- SiGe [P-6m2]: optB88-vdW elastic stiffness c33 169.1 GPa, elastic stiffness c44 46.58 GPa, Poisson's ratio (Hill) 0.192, calculated Vickers hardness (empirical relation) 8.384 GPa, longitudinal acoustic velocity (polycrystalline average) 6.207 km s⁻¹, S-wave velocity of the polycrystalline material 3.832 km s⁻¹
- GaInAsSb [P3m1]: DFT (PBE) (remark: doubtful) elastic stiffness c44 21.12 GPa, Poisson's ratio (Hill) 0.273, calculated Vickers hardness (empirical relation) 3.745 GPa, longitudinal acoustic velocity (polycrystalline average) 3.869 km s⁻¹, S-wave velocity of the polycrystalline material 2.162 km s⁻¹, θ_D from the mean sound velocity 231.1 K
- beta-magnesium pyrophosphate [C2/m]: PBE+D3(BJ) effective mass of electrons 0.46 m₀
- AlGaO3 [Pmn21], +1% (001) biaxial strain: DFT (PBE) effective mass of electrons 0.37 m₀
- GaInTe2 [I222]: GW (G₀W₀@PBE) (remark: doubtful: the step to a band edge, which was taken from another method's bands, may not hold here) calculated bandgap 0.45 eV
- MnP-type platinum silicide, -4.5% (001) biaxial strain: DFT (PBE) density of electronic states g(E) within roughly 0.2 eV on either side of the Fermi level 0.274 states/eV per atom
- NbHf3O8 [P-4m2], -0.8% (110) biaxial strain: PET-MAD-S 1.6 (machine-learned potential) strain-induced change in total energy 2.115 meV atom⁻¹, half-trace of the in-plane stress tensor (compression negative) -3.848 GPa
- RuNiGe4 [R-3m]: r²SCAN+rVV10 (remark: doubtful: it includes the strain energy of another functional's geometry) formation enthalpy -0.08 eV atom⁻¹
- InBSb2 [P3m1], ε_biax = +1.6% in the (11-20) plane, all other strains zero: PBE+D3(BJ) density of electronic states g(E) within roughly 0.2 eV on either side of the Fermi level 0.258 states/eV per atom, ⟨v_F⟩ 4.674 10⁵ m/s
- PdSr2O3 [Immm], ε_biax = +1.5% in the (100) plane, all other strains zero: HSE06@PBE calculated smallest direct gap 2.061 eV
- Ge2V2Te5 [P-3m1]: rVV10 unit-cell parameter a 4.124 Å, c 16.61 Å, D_calc 6.008 g/cm^3, mean distance to the closest neighbouring atom 2.867 Å, min. Ge–1NN distance 2.986 Å, d_max from Ge to its first coordination shell 3.022 Å
- double perovskite RuLa2LiO6, -0.75% (010) biaxial strain: DFT (PBE) d_max from Ru to its first coordination shell 1.981 Å, strain component in the direction normal to (010) 0.993 %
- Ni3RuSi4 [Pm]: DFT (PBE) density of electronic states g(E) within roughly 0.2 eV on either side of the Fermi level 0.227 states/eV per atom
- Sc2GaN3 [P-3m1], -1% biaxial strain in the (0001) plane: PET-OMAD-S (machine-learned potential) strain-induced change in total energy 3.305 meV atom⁻¹, half-trace of the in-plane stress tensor (compression negative) -5.098 GPa
- Zn2CdMg3O6 [Cm], ε_biax = +2% in the (001) plane, all other strains zero: LAK (remark: doubtful) orientationally averaged effective hole mass (harmonic average) 1.106 m₀
- MgCd2CuS4 [P3m1]: PET-OMat-S (machine-learned potential) wavenumber of the lowest-lying optical phonon at the Brillouin zone centre (negative if imaginary) 35.69 1/cm
- GaAl2In3P3As3 [Cm]: DFT (PBEsol) min. In–1NN distance 2.523 Å, d_max from In to its first coordination shell 2.631 Å
- BiSn [R-3m]: DFT (r2SCAN) density of electronic states g(E) within roughly 0.2 eV on either side of the Fermi level 0.567 states/eV per atom, ⟨v_F⟩ 12.38 10⁵ m/s, relative total energy (Cmce phase taken as zero) 116.0 meV atom⁻¹
- CaBa2As2 [Cmc21]: PBE+D3 orientationally averaged effective hole mass (harmonic average) 0.456 m₀
- Co6WNb [P-6m2], antiferromagnetic order between adjacent (0001) planes: DFT (r2SCAN) density of electronic states g(E) within roughly 0.2 eV on either side of the Fermi level 0.723 states/eV per atom, maximum local spin moment 0.407 μB
- PbPd2Li [Fm-3m], in the LiPd2Ge lattice: DFT (r2SCAN) density of electronic states g(E) within roughly 0.2 eV on either side of the Fermi level 0.331 states/eV per atom, ⟨v_F⟩ 9.846 10⁵ m/s, elastic stiffness c11 252.5 GPa, elastic stiffness c12 263.8 GPa, elastic stiffness c44 67.27 GPa
- alpha-germanium telluride [R3m]: DFT (r2SCAN) cell volume per atom 27.9 Å³/atom; vs measured: GeTe (Fm-3m): volume 27.16 Å³/atom (diffraction)
- Na [Im-3m]: DFT (PBEsol) cell volume per atom 36.4 Å³/atom; vs measured: volume 39.49 Å³/atom (293 K, diffraction)
- purple plague (AuAl2): PET-OMAD-S (machine-learned potential) cell volume per atom 18.0 Å³/atom; vs measured: volume 18.00 Å³/atom (diffraction)
- Cd3MgTe4 [Cc]: PET-OMat-S (machine-learned potential) ΔE relative to the Pm configuration -0.040 meV atom⁻¹
- In2PSb [P3m1], pressure: 4 GPa: DFT (LDA) cell volume per atom 27.1 Å³/atom
- akimotoite (magnesium metasilicate) [R-3], ε_biax = -3% in the (0001) plane, all other strains zero: DFT (PBEsol) (remark: doubtful) orientationally averaged effective hole mass (harmonic average) 2.774 m₀
- Al3NiAg [R3m]: DFT (PBE) product of resistivity and electron mean free path along the c direction 9.040 10⁻¹⁶ Ω m²
- MoTiN2 [R-3m], pressure: 6 GPa: DFT (r2SCAN) density of electronic states g(E) within roughly 0.2 eV on either side of the Fermi level 0.497 states/eV per atom, ⟨v_F⟩ 5.620 10⁵ m/s
- TiZr2HfSi4 [Pm]: revPBE density of electronic states g(E) within roughly 0.2 eV on either side of the Fermi level 0.280 states/eV per atom
- LaZnSbS [P4/nmm], -3% biaxial strain in the (100) plane: DFT (r2SCAN) (remark: doubtful) density of electronic states g(E) within roughly 0.2 eV on either side of the Fermi level 0.070 states/eV per atom
- YLaTe6 [Amm2], +0.8% (001) biaxial strain: PBE+D3(BJ) d_max from La to its first coordination shell 3.373 Å, strain component in the direction normal to (001) -0.490 %